DFT results

SevenNet-l3i5 (machine-learned potential) predicts that ZrWN in P4/nmm (remark: without LO-TO splitting) has a highest zone-center phonon frequency of 409 cm⁻¹. PBEsol gives δ-TiH2 in Fm-3m (-4.5% biaxial strain in the (001) plane) a volume of 6.8 Å³ per atom. As measured, unstrained TiH2 (Fm-3m) has a volume of 7.42 Å³/atom (diffraction). PBEsol gives Nb₂InC in P6₃/mmc (lattice fixed to that of Nb₂AlC) a resistivity from phonons at 300 K (in the basal plane) of 13.83 μΩ cm, a resistivity from phonons at 300 K (along c) of 29.14 μΩ cm, an electron-phonon coupling constant λ of 0.300 and an electrons' mean free path at 300 K of 8.800 nm. optB88-vdW gives fluorite-type CoSi₂ in Fm3̄m a density of states within about 0.2 eV of the Fermi level of 0.354 states/eV per atom and a mean Fermi velocity of 7.307 10⁵ m/s. PBEsol predicts that GaAl₂P₂N in Cm has a mean distance from the N site to its 4 nearest neighbours of 1.981 Å. PBEsol gives C15 ZrZn₂ in Fd3̄m (uniaxial [001] strain of -2%) a density of 7.712 g/cm³, a mean distance to the nearest neighbour of 2.694 Å, a shortest distance from Zn to its first shell of neighbours of 2.555 Å, a longest distance from Zn to its first shell of neighbours of 2.589 Å and a mean transverse strain of 0.597 %. As measured, unstrained ZrZn2 (cubic, Fd-3m) has a density of 7.16 g/cm³. PBE predicts that Hf₂TaC₂N in P3m1 has a formation energy of -1.11 eV per atom. PBE gives hcp Cd in P63/mmc (-0.8% uniaxial strain along [0001]) a volume of 22.8 Å³ per atom. When unstrained Cd (P63/mmc) is measured, the volume is 21.59 Å³/atom (diffraction). PBEsol gives TiMoGe in R3m a density of states within about 0.2 eV of the Fermi level of 0.888 states/eV per atom, a mean Fermi velocity of 1.841 10⁵ m/s, a Drude plasma energy (mean over directions) of 2.219 eV, a Drude plasma energy (in the basal plane) of 2.370 eV, a Drude plasma energy (along c) of 1.882 eV and a resistivity times mean free path, ρλ (mean over directions) of 21.77 10⁻¹⁶ Ω m². PBE+D3(BJ) gives brucite MgH₂O₂ in P3̄m1 (uniaxial [112̄0] strain of -1%) a shear modulus (Hill average) of 43.67 GPa, a Young's modulus (Hill average) of 104.9 GPa, an energy relative to the unstrained cell of 0.452 meV/atom, a uniaxial stress, positive in tension of -1.556 GPa and a Poisson's ratio (Hill average) of 0.202. In the lab, unstrained MgH2O2 (P-3m1) shows a shear modulus of 33.4 GPa (Brillouin elastic constants). PBEsol gives AuGa2 in Fm-3m (-1.5% uniaxial strain along [001]) a volume of 18.7 Å³ per atom. Experiment gives unstrained AuGa2 (Fm-3m) a volume of 18.57 Å³/atom (diffraction). PBEsol predicts that diamond-cubic Ge in Fd-3m (at 0.5 GPa) has a longitudinal speed of sound in a polycrystal of 5.040 km/s, a transverse speed of sound in a polycrystal of 3.025 km/s and an elastic Debye temperature of 352.2 K. Experiment gives Ge (Fd-3m) at ambient pressure a longitudinal speed of sound of 5.18 km/s (293 K). Experiment gives Ge (cubic, Fd-3m) at ambient pressure a transverse speed of sound of 3.2 km/s and a Debye temperature of 366 K (300 K). PET-OMAD-S (machine-learned potential) predicts that HfMo₂ in Fd3̄m has a shear modulus (Hill average) of 47.05 GPa, a Young's modulus (Hill average) of 130.0 GPa, an elastic constant C11 of 238.7 GPa, an elastic constant C12 of 154.9 GPa, an elastic constant C44 of 50.80 GPa and a Poisson's ratio (Hill average) of 0.382. PBEsol predicts that RuO2 in P42/mnm (-0.5% uniaxial strain along [001]) has a density of states within about 0.2 eV of the Fermi level of 0.575 states/eV per atom, a Drude plasma energy (mean over directions) of 3.671 eV, a Drude plasma energy (in the basal plane) of 3.659 eV, a Drude plasma energy (along c) of 3.696 eV, a resistivity times mean free path, ρλ (mean over directions) of 11.53 10⁻¹⁶ Ω m² and a resistivity times mean free path, ρλ (in the basal plane) of 11.83 10⁻¹⁶ Ω m². In the lab, unstrained RuO2 (P42/mnm) shows a plasma energy of 5.22 eV (Drude term of Drude-Lorentz fit, bulk) and a plasma energy of 3.16 eV (in the basal plane, reflectivity). r²SCAN predicts that LiAgGe in P6₃mc (lattice fixed to that of LiGaGe) has a density of states within about 0.2 eV of the Fermi level of 0.379 states/eV per atom, a Drude plasma energy (mean over directions) of 6.921 eV, a Drude plasma energy (in the basal plane) of 6.827 eV, a Drude plasma energy (along c) of 7.104 eV, a resistivity times mean free path, ρλ (mean over directions) of 9.520 10⁻¹⁶ Ω m² and a resistivity times mean free path, ρλ (in the basal plane) of 9.916 10⁻¹⁶ Ω m². PBEsol gives O3-LiCoO₂ ((0001) in-plane biaxial strain of +1.2%) a lowest optical phonon at the zone centre (negative if imaginary) of 235.3 cm⁻¹, a mean lattice thermal conductivity at 300 K of 24.61 W/(m K), a lattice thermal conductivity across the c axis at 300 K of 33.37 W/(m K), a lattice thermal conductivity along the c axis at 300 K of 7.090 W/(m K) and a mean lattice thermal conductivity at 300 K with a single isotope of each element of 25.01 W/(m K). Experiment gives unstrained LiCoO2 (R-3m) a thermal conductivity of 4 W/(m K) (polycrystal, 280 K, steady-state).